{"compound": "Zn₆S₅Se", "space_group": "Cm", "system": "point defect P_S (site 1 of 5), site fraction 1/10", "method": "DFT-PBE", "remark": "doubtful", "net magnetic moment of the simulation cell (spin only) [μ_B]": 0.187, "maximum local spin moment [μ_B]": 0.035}
{"compound": "SnSi₃SSe₇", "space_group": "P1", "method": "DFT-PBE", "theoretical band gap [eV]": 1.82}
{"compound": "L12 Ni₃Si", "system": "(111) surface, thickness t = 8.0 Å", "method": "RPBE", "work function Φ [eV]": 4.68}
{"compound": "Cs₂HgO₂ (cesium mercury oxide)", "space_group": "I4/mmm", "system": "(110) surface, thickness t = 6.4 Å", "method": "HSE06@PBE", "ionization energy [eV]": 4.74}
{"compound": "intermetallic AuCuSn₂", "space_group": "P3̄m1", "method": "PET-OMat-S (machine-learned potential)", "volume per atom [A^3/atom]": 21.6}
{"compound": "MgAl₂S₄ (magnesium aluminum sulfide)", "space_group": "R3̄m", "system": "two-dimensional (2D) nanosheet, 1L nanosheet", "method": "PBE+D3(BJ)", "average nearest-neighbour interatomic distance [Å]": 2.260, "vertical height h between the lowest and highest atoms [Å]": 9.017, "cell length a [Å]": 3.667}
{"compound": "Si₂CGe", "space_group": "P3m1", "system": "(112̄0) surface, thickness t = 5.2 Å", "method": "PET-OMAD-S (machine-learned potential)", "specific surface energy [J/m^2]": 0.78}
{"compound": "MgZnO₂ (magnesium zinc oxide)", "space_group": "R3̄m", "method": "DFT-PBEsol", "theoretical direct band gap [eV]": 2.929, "measured": "MgZnO2 (alloy, P63mc): band gap = 4.5 eV (film)"}
{"compound": "GaInSSe", "space_group": "R3m", "system": "two-dimensional (2D) nanosheet, 3-layer stack", "method": "r²SCAN+D3(BJ)", "theoretical direct band gap [eV]": 1.193}
{"compound": "NbMoS₄ (niobium molybdenum sulfide)", "space_group": "Cm", "system": "two-dimensional (2D) nanosheet, 1L nanosheet", "method": "DFT-PBE", "remark": "doubtful: it includes the strain energy of another functional's geometry", "ΔH_f [eV per atom]": -0.97}
{"compound": "SrRuO₃ (strontium ruthenium oxide)", "space_group": "Cmcm", "system": "point defect Va_Sr[0], periodic cell with 30 atoms", "method": "DFT-PBE", "average nearest-neighbor outward relaxation at the defect site [Å]": 0.083, "largest host-atom relaxation distance [Å]": 0.207}
{"compound": "MnP-type NiSi", "space_group": "Pnma", "system": "(100) surface, thickness t = 5.1 Å", "method": "DFT-PBE", "N(E) within ~0.2 eV of E_F [states/eV per atom]": 0.759}